Calculations on MnGeOS [Pbca, #61] with r2SCAN yield an E_form of -1.00 eV atom⁻¹.

With r2SCAN, we obtain for V3Cr2Pd [P4/mmm] a maximum ρλ over the transport axes of 22.5 ×10⁻¹⁶ Ω m² and a spin polarization of the current of 8 %.

With r2SCAN, we obtain for Ba6AgGa2 [Immm] a Ba 5p PDOS per atom integrated over occupied states of 6.0, a Ba 5p-band center vs. EF (occupied states) of -14.47 eV, an Ag 4d PDOS per atom integrated over occupied states of 9.9, an Ag 4d-band center vs. EF (occupied states) of -4.59 eV, a Ga 4s PDOS per atom integrated over occupied states of 1.6 and a Ga 4s-band center vs. EF (occupied states) of -5.50 eV.

Calculations on CaIn(BO3)2 [R-3] with r2SCAN yield a single-crystal elastic constant C11 of 215 GPa, a single-crystal elastic constant C12 of 91.9 GPa, a single-crystal elastic constant C13 of 78.9 GPa, a single-crystal elastic constant C33 of 122 GPa, a single-crystal elastic constant C44 of 46.7 GPa and a single-crystal elastic constant C14 of 20.2 GPa.

Calculations on InPS4 [P21/c] with r2SCAN+rVV10 yield an atomic volume of 24.3 Å³/atom. In experiments on InPS4 (I-4), the volume is 23.87 Å³/atom (diffraction).

With r2SCAN+rVV10, we obtain for ZnHgTe2 [Cm, #8] a Te 5p PDOS per atom integrated over occupied states of 4.9 and an occupied Te 5p band centre relative to the VBM of -2.56 eV.

With r2SCAN, we obtain for Zn5Rh6Sb [Immm, #71] a Rh 4d contribution to N(EF) in states per eV per Rh atom of 0.46, a Zn 3d contribution to N(EF) in states per eV per Zn atom of 0.012, a Sb 5s contribution to N(EF) in states per eV per Sb atom of 0.029 and a Sb 5p contribution to N(EF) in states per eV per Sb atom of 0.15.

Calculations on BiCu5Y12 [Immm, #71] with r2SCAN yield a net spin moment of 0.05 μ_B/atom.